crystal; symmetry; case; theory; remark; result; measured
Be₂Zn₂Te₃Se; #5; -; DFT (r2SCAN); -; electron effective mass m* 0.30 m_e; -
Ag₂HgGeS₂Te₂; #5; -1.5% uniaxial strain parallel to [010]; DFT (r2SCAN); without LO-TO splitting; highest Γ-point phonon frequency 357 cm-1; -
intermetallic HfIr₂Ga; #139; -; r2SCAN+SOC; -; ΔH_f -0.86 eV atom⁻¹; -
Cu4SnGeS6; Cm; -; N12; -; lowest Γ-point phonon frequency excluding acoustic modes (imaginary reported as negative) 66.18 cm-1; -
HfGe; Pnma; -; DFT (PBEsol); -; cell volume per atom 17.8 Å³ per atom; -
gold tin bismuth antimonide Au₃Sn₆BiSb₂; #12; -0.75% uniaxial strain parallel to [001]; HISS; -; calculated electronic band gap 0.00 eV; -
BiScO₂S; #99; -; HSE06+BSE; -; index of refraction n at a wavelength of 589 nm accounting for electron-hole attraction 2.958; -
BaZnO2; Cmcm; -1% biaxial strain in the (001) plane; DFT (LDA); -; cell volume per atom 14.5 Å³ per atom; unstrained BaZnO2 (P3121): volume = 16.84 Å³/atom (diffraction)
AlSe; P63/mmc; -; HSE06+D3(BJ); -; ΔH_f -0.32 eV atom⁻¹; -
CaLaAsTe; #160; same cell size and shape as CaLaAsSe; r2SCAN+D3(BJ); without LO-TO splitting; highest Γ-point phonon frequency 237 cm-1; -
molybdenum arsenide MoAs; #129; same cell size and shape as MoSi; DFT (r2SCAN); without LO-TO splitting; highest Γ-point phonon frequency 308 cm-1; -
sodium lead cadmium chloride Na₂PbCdCl₆; #146; +1% uniaxial strain parallel to [11̄00]; hybrid DFT (HSE06); -; calculated electronic band gap 4.57 eV; -